Formula  Space group  Theory  Remark  Energy of formation [eV per atom]  measured
Li2TeI6  R-3, rhombohedral  PET-MAD-S 1.6+D3(BJ) (machine-learned potential)  -  -0.97  -
AlInS3  Pm-3m, cubic  LDA  doubtful: it includes the strain energy of another functional's geometry  -0.35  -
Au5Rh  C2/m, monoclinic  HSE06  -  0.09  -
PbSrGe2O6  Fm-3m, cubic  HSE06  -  -1.83  -
BaTa4O6  P4/mmm  LDA  doubtful: it includes the strain energy of another functional's geometry  -2.80  -
InScN2  R-3m, rhombohedral  PET-MAD-S 1.6 (machine-learned potential)  -  -1.08  -
In3GaP2As2  Cmm2  HSE06  -  -0.36  -
Ga5FeY  P4/mmm, tetragonal  HSE06  doubtful: it includes the strain energy of another functional's geometry  -0.23  -
Na2K2PoSe  P4/nmm, tetragonal  LDA  -  -1.07  -
CeK3P2S8  P2_1/c, monoclinic  MACE-MPA-0 (machine-learned potential)  -  -1.07  -
NiPt5As  P4/mmm, tetragonal  SOGGA11  -  -0.15  -
InAu2Ag6  Immm, orthorhombic  SOGGA  doubtful: it includes the strain energy of another functional's geometry  -0.06  -
PdPt2IrSi4  Pm, monoclinic  LDA  -  -0.72  -
InZnY2  P4/mmm, tetragonal  r2SCAN  -  -0.53  -
BiTe2  C2/m, monoclinic  WC  doubtful: it includes the strain energy of another functional's geometry  -0.09  -
NiTiHf2Si4  Pmm2, orthorhombic  MS2  doubtful: it includes the strain energy of another functional's geometry  -0.33  -
Li4Ge2S5O  Cm, monoclinic  PBEsol  -  -1.00  -
Ti2WHfSi4  Pmm2, orthorhombic  MS-B86bl  -  -0.32  -
YNaPo2  R-3m, rhombohedral  HSE06  doubtful: it includes the strain energy of another functional's geometry  -1.30  -
KS  P-62m, hexagonal  r2SCAN  -  -1.12  formation enthalpy -432 kJ/mol for K2S2 (powder, 298.15 K, National Bureau of Standards selected value from evaluated thermochemical measurements)
Al5Ni4Ta  P4/mmm, tetragonal  LAK  doubtful: it includes the strain energy of another functional's geometry  -0.56  -
Sn2Ti6As  P-62m, hexagonal  HSE06  -  -0.59  -
In2SbAs  P-4m2, tetragonal  revTPSS  doubtful: it includes the strain energy of another functional's geometry  -0.08  -
beta-berlinite (AlPO4)  -  SevenNet-0 (machine-learned potential)  -  -2.69  AlPO4 (P3221): formation enthalpy -1734 kJ/mol (298.15 K, HF solution calorimetry of Juza et al.)